DFT results

compound  symmetry  system  theory  remark  WF [eV]  experiment
GaLi2  -  (010) slab, t ≈ 9 Å, outermost Li atoms replaced with Cd  PBEsol  -  4.2  -
C  R-3m, #166  ultrathin sheet, 4 monolayers  LDA  doubtful  4.5  C (graphene monolayer, P63/mmc): work function 4.4 eV (monolayer, UPS)
L21 FeRu2Si (110) surface  -  6.3 Å thick film  r2SCAN  -  4.6  -
MoOS  P4/nmm, #129  ultrathin sheet, number of layers: 1  PBE  -  5.1  -
Sn2H  -  ultrathin sheet, outermost H replaced by Cl  HSEsol  doubtful: the step to a band edge, which was taken from another method's bands, may not hold here  6.5  -
Cd3Sc (0001) surface  P6_3/mmc, #194  7.2 Å thick film  r2SCAN  doubtful  4.0  -
phi-In2Ag (101) surface  I4/mcm, #140  8.9 Å thick film  PBE  -  3.9  -
CoAuSi2  Pmn21  (010) surface, 11.0 Å film  PBEsol  -  4.7  -
Cu4Pt (001) surface  Immm, #71  13.2 Å thick film  r2SCAN  -  4.3  -
C54 TiGe2  Fddd  (010) surface, 10.7 Å film  vdW-DF2  -  4.6  -
InAgSTe (11-20) surface  R3m, #160  5.9 Å thick film  PBEsol  -  4.8  -
B2 AlRu (110) surface  -  10.6 Å thick film  r2SCAN+D3(BJ)+SOC  -  4.8  -
CsCl-type HgLi (110) surface  -  11.5 Å thick film  r2SCAN+SOC  -  3.7  -
NiPtCo (100) surface  P4/nmm, #129  5.3 Å thick film  PBEsol  -  5.2  -
Au (111) surface  Fm-3m, #225  11.8 Å thick film  PBEsol  -  5.3  work function 5.3 eV (single crystal, (111) face)
Cd (111) surface  Fm-3m, #225  22.7 Å thick film  PBE  -  3.9  Cd (P63/mmc): work function 4.08 eV
LiMg2Pt  Fm-3m  (110) surface, 6.8 Å film  PBEsol  -  3.9  -
Al4NbTi (010) surface  Amm2, #38  5.9 Å thick film  PBE  -  4.2  -
FeB-type NiY (001) surface  Pnma, #62  8.1 Å thick film  PBE  -  3.1  -
AgTi2 (001) surface  I4/mmm, #139  5.9 Å thick film  PBE+rVV10L  -  4.2  -
Al3Nb  -  (100) slab, t ≈ 8 Å, outermost Al atoms replaced with Ni  PBEsol  -  4.4  -
MoTaN2 (10-10) surface  P-3m1, #164  7.4 Å thick film  r2SCAN  -  4.4  -
CoB  Cmcm  (010) surface, 14.3 Å film  PBEsol  -  5.2  -
RuMo (11-20) surface  P-6m2, #187  5.5 Å thick film  PBE  -  4.4  -